{"compound": "ZrNCl", "space_group": "R-3m", "system": "-4.5% biaxial strain in the (0001) plane, other dimensions held", "method": "rev-vdW-DF2", "average electron effective mass [m_e]": 0.73}
{"compound": "rhombohedral aluminum gallium oxide (AlGaO₃)", "space_group": "R3c, No. 161", "system": "under biaxial strain of +2% in the (112̄0) plane, other dimensions fixed", "method": "GGA-PBEsol", "ε(0)": 14}
{"compound": "CdI2-type cobaltous bromide", "method": "rev-vdW-DF2", "lowest optical phonon frequency at Γ (imaginary shown as negative) [1/cm]": 95.09}
{"compound": "ordered In₀.₅Ga₀.₅Te", "system": "nanosheet", "method": "r²SCAN", "harmonic mean of the directional hole effective masses [m_e]": 2.637}
{"compound": "monoclinic ordered Sn₀.₃Ge₀.₄Si₀.₃", "space_group": "Cm, No. 8", "method": "GGA-PBE", "min. Sn–1NN distance [angstrom]": 2.593, "distance from tin to the furthest atom in its first coordination sphere [angstrom]": 2.679}
{"compound": "orthorhombic Y₂ScNb intermetallic", "space_group": "Pmm2, No. 25", "method": "GGA-PBE", "average DOS within approximately ±0.2 eV of the Fermi level [states/eV per atom]": 1.165, "average electron speed at the Fermi level [10⁵ m/s]": 2.280}
{"compound": "LiAgCSe3", "space_group": "Cc", "method": "revPBE", "E_f [eV atom⁻¹]": 0.0}
{"compound": "Mo3Fe3Ga2C2", "space_group": "P-4m2", "method": "RPBE", "total magnetic moment per atom [μB per atom]": 0.5}
{"compound": "monoclinic scandium indium nitride (Sc₅InN₆)", "space_group": "C2/m, No. 12", "method": "MACE-MPA-0 (machine-learned potential)", "lowest optical phonon frequency at Γ (imaginary shown as negative) [1/cm]": 120.8}
{"compound": "orthorhombic PdNi₂Sn₂ intermetallic", "space_group": "Pmma, No. 51", "method": "GGA-PBE", "maximum local spin moment [μB]": 0.000}
{"compound": "orthorhombic barium titanium tin oxide (Ba₂TiSnO₆)", "space_group": "Pmm2, No. 25", "method": "GGA-PBE", "distance from titanium to the furthest atom in its first coordination sphere [angstrom]": 2.057}
{"compound": "tetragonal ordered CdSe₀.₂₅Te₀.₇₅", "space_group": "P4̄m2, No. 115", "method": "GGA-PBE", "cell volume per atom [A^3/atom]": 35}
{"compound": "tetragonal hafnium tin selenide (HfSnSe₄)", "space_group": "P4/mmm, No. 123", "system": "under 1 GPa", "method": "r²SCAN", "average DOS within approximately ±0.2 eV of the Fermi level [states/eV per atom]": 0.540}
{"compound": "Cd2Hg2S3Se", "space_group": "P3m1", "system": "+1% biaxial strain in the (10-10) plane", "method": "PET-OMat-S (machine-learned potential)", "cell volume per atom [A^3/atom]": 28}
{"compound": "tetragonal calcium scandium tantalum oxide (Ca₂ScTaO₆)", "space_group": "P4/mmm, No. 123", "method": "HSE", "computed bandgap energy [eV]": 3.5}
{"compound": "B20 CoGe", "space_group": "P213", "method": "AM05", "remark": "without LO-TO splitting", "highest Γ-point phonon frequency [1/cm]": 301}
{"compound": "tetragonal magnesium copper selenide (MgCu₂Se₂)", "space_group": "P4̄m2, No. 115", "method": "GGA-PBEsol", "computed bandgap energy [eV]": 0.0}
{"compound": "cubic caesium tin iodide", "space_group": "Pm3̄m, No. 221", "system": "-2.4% equibiaxial strain in (111)", "method": "GGA-PBEsol", "remark": "doubtful", "strain-induced change in total energy [meV/atom]": 3.469}
{"compound": "α-trizinc diphosphide", "space_group": "P4₂/nmc, No. 137", "system": "+2% equibiaxial strain in (100)", "method": "GGA-PBEsol", "strain-induced change in total energy [meV/atom]": 5.883, "average in-plane stress (tensile positive) [GPa]": 2.772}
{"compound": "Nb2F", "space_group": "Fmmm", "method": "LAK", "cell volume per atom [A^3/atom]": 17}
{"compound": "monoclinic Si₂GeN₄", "space_group": "P2₁/m, No. 11", "system": "+1.2% equibiaxial strain in (100)", "method": "GGA-PBEsol", "cell volume per atom [A^3/atom]": 11}
{"compound": "tetragonal yttrium scandium gallium nitride (YScGa₂N₄)", "space_group": "I4̄, No. 82", "method": "SCAN", "average electron effective mass [m_e]": 0.54}
{"compound": "tetragonal strontium niobium zirconium oxide (Sr₂NbZrO₆)", "space_group": "P4/mmm, No. 123", "method": "SevenNet-l3i5 (machine-learned potential)", "B_0 [GPa]": 155}
{"compound": "orthorhombic ordered Hf₀.₇₅Zr₀.₂₅C", "space_group": "Cmmm, No. 65", "system": "+3% uniaxial deformation along [100]", "method": "PET-MAD-S 1.6 (machine-learned potential)", "cell volume per atom [A^3/atom]": 13}
{"compound": "hcp metallic silver", "method": "MACE-MPA-0 (machine-learned potential)", "elastic stiffness constant C44 [GPa]": 23.38, "Poisson's ratio (Voigt–Reuss–Hill average)": 0.345, "longitudinal wave speed c_L in a polycrystal [km s⁻¹]": 3.424, "speed of sound (shear waves, polycrystal) [km s⁻¹]": 1.664, "elastic-constant Debye temperature T_D [K]": 212.3, "expt.": "Ag (Fm-3m): longitudinal speed of sound 3.65 km/s (isotropic), transverse speed of sound 1.61 km/s (polycrystal, 295 K), Debye temperature 216 K (from elastic constants, from sound velocities); Ag (fcc, Fm-3m): Poisson's ratio 0.37 (annealed)"}
{"compound": "gamma-MoC", "space_group": "P-6m2", "method": "MACE-MPA-0 (machine-learned potential)", "remark": "without LO-TO splitting", "highest Γ-point phonon frequency [1/cm]": 506}
{"compound": "trigonal hafnium ruthenium nitride (Hf₂RuN₃)", "space_group": "P3̄m1, No. 164", "method": "revPBE", "remark": "doubtful: it includes the strain energy of another functional's geometry", "E_f [eV atom⁻¹]": -0.8}
{"compound": "C15 Pd₂Ca", "method": "r2SCAN+rVV10", "average DOS within approximately ±0.2 eV of the Fermi level [states/eV per atom]": 0.506}
{"compound": "tetragonal Al₂Au intermetallic", "space_group": "I4/mcm, No. 140", "system": "+2.25% equibiaxial strain in (110)", "method": "PET-OMAD-S (machine-learned potential)", "strain-induced change in total energy [meV/atom]": 4.571, "average in-plane stress (tensile positive) [GPa]": 1.634}
{"compound": "trigonal copper manganese vanadium fluoride (Cu₆MnV₂F₁₈)", "space_group": "P3̄m1, No. 164", "method": "PBE+U", "a [angstrom]": 9.404, "unit-cell edge length c [angstrom]": 4.592}
{"compound": "orthorhombic W₂V₂CN₃", "space_group": "Pmm2, No. 25", "system": "+1% equibiaxial strain in (001)", "method": "GGA-PBEsol", "average DOS within approximately ±0.2 eV of the Fermi level [states/eV per atom]": 0.298, "strain-induced change in total energy [meV/atom]": 4.609, "average in-plane stress (tensile positive) [GPa]": 8.230}
{"compound": "hexagonal yttrium orthoscandate", "space_group": "P6₃/mmc, No. 194", "method": "GLLB-SC", "remark": "doubtful", "harmonic mean of the directional hole effective masses [m_e]": 1.710}